In the lab, Fe3Ga (Fm-3m) shows an ordered moment of 2.18 μB (for Fe, 298 K, site D). Within DFT-PBEsol, L12 Fe3Ga is found to have a density of states within about 0.2 eV of the Fermi level of 0.517 states/eV per atom, a mean Fermi velocity of 2.614 10⁵ m/s, a spin polarisation near the Fermi level of -10.69 % and a largest spin moment on one atom of 2.303 μB. The (100) surface plane of tetragonal ZrAl3 (4.0 Å thick) was studied in DFT-r2SCAN, where its density of states within about 0.2 eV of the Fermi level equals 0.588 states/eV per atom. A freestanding sheet of orthorhombic AgF2 (N = 2 layers) was studied in DFT (LDA), where its density of states within about 0.2 eV of the Fermi level equals 0.544 states/eV per atom. Mg5Pb in P-62m was studied in DFT (LDA) (remark: doubtful), where its density of states within about 0.2 eV of the Fermi level equals 0.404 states/eV per atom. Within revPBE+D3(BJ), ordered Ba0.5Sr0.5 in Cmmm is found to have a density of states within about 0.2 eV of the Fermi level of 1.093 states/eV per atom and a mean Fermi velocity of 3.375 10⁵ m/s. The (100) surface plane of Nb2W2Mo in C2/m (6.5 Å thick) was studied in DFT-PBE, where its density of states within about 0.2 eV of the Fermi level equals 0.994 states/eV per atom. Within WC, CsCl-type SrCd is found to have a density of states within about 0.2 eV of the Fermi level of 0.717 states/eV per atom and a mean Fermi velocity of 5.706 10⁵ m/s. Within DFT-PBE, the (100) surface plane of B31 NiSi (5.2 Å thick) is found to have a density of states within about 0.2 eV of the Fermi level of 0.724 states/eV per atom. The (10-10) surface plane of AuCuSn2 in P-3m1 (3.7 Å thick) was studied in DFT-PBEsol (remark: doubtful), where its density of states within about 0.2 eV of the Fermi level equals 0.544 states/eV per atom. Within DFT (LDA), TiTaC2 in R-3m is found to have a density of states within about 0.2 eV of the Fermi level of 0.295 states/eV per atom and a mean Fermi velocity of 6.822 10⁵ m/s. Cr2C in P-3m1 was studied in DFT-PBEsol, where its density of states within about 0.2 eV of the Fermi level equals 0.720 states/eV per atom and its mean Fermi velocity equals 3.807 10⁵ m/s. Within DFT (LDA), ScTiN2 in Pmmn is found to have a density of states within about 0.2 eV of the Fermi level of 0.283 states/eV per atom. A freestanding sheet of MoReS4 in Pm (N = 2 layers) was studied in r2SCAN+rVV10, where its density of states within about 0.2 eV of the Fermi level equals 0.516 states/eV per atom. A thin (010)-oriented layer of ordered Ta0.25Nb0.75Ru (ca. 12 Å thick, in the ordered crystal's own setting, outermost Nb sites occupied by V) was studied in DFT-r2SCAN, where its density of states within about 0.2 eV of the Fermi level equals 0.800 states/eV per atom. Within vdW-DF2, the (10-10) surface plane of Lu4IrCuZn2 in R-3m (6.9 Å thick) is found to have a density of states within about 0.2 eV of the Fermi level of 0.633 states/eV per atom. Within RPBE, the (100) surface of CdAl2 in Immm (13.0 Å film) (remark: doubtful) is found to have a density of states within about 0.2 eV of the Fermi level of 0.394 states/eV per atom. Within revPBE, the (100) surface plane of D0a Cu3Al (8.5 Å thick) is found to have a density of states within about 0.2 eV of the Fermi level of 0.396 states/eV per atom. Within DFT (LDA), a freestanding sheet of TaMoSe2S2 in Cm (1 ML) is found to have a density of states within about 0.2 eV of the Fermi level of 0.537 states/eV per atom. The (010) surface plane of Au2InSb in P21/m (8.6 Å thick) was studied in r2SCAN+SOC (remark: doubtful), where its density of states within about 0.2 eV of the Fermi level equals 0.363 states/eV per atom. The (11-20) surface plane of delafossite PtCoO2 (4.2 Å thick) was studied in DFT (LDA), where its density of states within about 0.2 eV of the Fermi level equals 1.021 states/eV per atom, its spin polarisation near the Fermi level equals -31.93 % and its largest spin moment on one atom equals 1.540 μB. The (110) surface plane of Fe2RhCo in P4/mmm (4.1 Å thick) was studied in PW91, where its density of states within about 0.2 eV of the Fermi level equals 0.692 states/eV per atom, its spin polarisation near the Fermi level equals -53.76 % and its largest spin moment on one atom equals 3.071 μB. Within DFT-PBEsol, PbCdTe2 in R-3m is found to have a density of states within about 0.2 eV of the Fermi level of 0.126 states/eV per atom. The (001) surface plane of AuSn2Sb2 in C2/c (13.0 Å thick) was studied in DFT-r2SCAN, where its density of states within about 0.2 eV of the Fermi level equals 0.363 states/eV per atom. In experiments on Ni (Fm-3m), the ordered moment is 0.6 μB (for Ni, reduced to saturation at 0 K). Within DFT (LDA), fcc Ni is found to have a density of states within about 0.2 eV of the Fermi level of 1.793 states/eV per atom, a mean Fermi velocity of 2.715 10⁵ m/s, a spin polarisation near the Fermi level of -79.85 % and a largest spin moment on one atom of 0.602 μB. A freestanding sheet of HfVS4 in C2/m (1 ML) was studied in PBE+D3(BJ) (remark: doubtful: the k-mesh, or the interpolation on it, may be too coarse), where its density of states within about 0.2 eV of the Fermi level equals 0.459 states/eV per atom. The (100) surface plane of LaFeSi in P4/nmm (10.1 Å thick) was studied in DFT-PBEsol, where its density of states within about 0.2 eV of the Fermi level equals 1.290 states/eV per atom. Within DFT-PBEsol, the (100) surface plane of PdNi5 in C2/m (3.8 Å thick) is found to have a density of states within about 0.2 eV of the Fermi level of 1.769 states/eV per atom, a spin polarisation near the Fermi level of -79.66 % and a largest spin moment on one atom of 0.851 μB. Within BLYP, RuCuAl2 in P4/mmm is found to have a density of states within about 0.2 eV of the Fermi level of 0.294 states/eV per atom and a mean Fermi velocity of 6.778 10⁵ m/s. Within DFT-PBE, V3B2 in P4/mbm is found to have a density of states within about 0.2 eV of the Fermi level of 0.360 states/eV per atom. face-centered cubic Pt was studied in DFT-PBEsol, where its density of states within about 0.2 eV of the Fermi level equals 1.787 states/eV per atom and its mean Fermi velocity equals 4.305 10⁵ m/s. Within DFT (LDA), the (110) surface plane of Fe2CoNi in P4/mmm (8.1 Å thick) (remark: doubtful: the cells may differ in a second way, such as a distortion that only some of them made, so their differences needn't come from the stated change) is found to have a density of states within about 0.2 eV of the Fermi level of 0.946 states/eV per atom and a spin polarisation near the Fermi level of -63.17 %. Within DFT-r2SCAN, D0a MoNi3 is found to have a density of states within about 0.2 eV of the Fermi level of 0.760 states/eV per atom.